KLiNb2Se4 (space group P-3m1) by PBEsol => unit cell dimension a 3.517 Å, c-axis lattice parameter 14.82 Å, ρ 5.729 g/cm^3, mean nearest-neighbour (NN) spacing 2.681 Å, closest atom–atom distance 2.602 Å
cubic tantalum(IV) carbide(001), slab thickness = 4.4 Å by LDA => average DOS within approximately ±0.2 eV of the Fermi level 0.361 states/eV per atom
HfZrS4 (space group P-3m1), neutral interstitial Hf, supercell size: 24 atoms, reference: pure elements by PBE+D3(BJ) (remark: doubtful) => E_f -2.10 eV
Zn3SSeTe (space group P3m1), P dopant on a Se site, substituted fraction x = 1/4 by PBE => unit cell dimension a 4.053 Å, c-axis lattice parameter 10.13 Å, average distance from the impurity site to the 4 nearest atoms 2.312 Å, ΔV_atom/V_atom -1.289 %
muriate of potash, (110)-oriented slab, about 9 Å thick, with cesium in place of the outermost potassium by PBEsol+D3(BJ) => ionization energy 4.87 eV
PtTe (space group R-3m), sheet, 3 layers by PBE+D3(BJ) => work function Φ 4.52 eV
Ca12Bi2PSb3O3 (space group Fmm2) by revPBE+D3(BJ) => effective mass of electrons 0.21 mₑ
C15 LuFe2 by RPBE => average DOS within approximately ±0.4 eV of the Fermi level 0.897 states/eV per atom, spin polarization ratio near the Fermi energy -8.33 %, largest on-site spin moment 1.893 μ_B; vs observed: ordered moment = 1.7 μB (C15 cubic Laves, for Fe, neutron diffraction)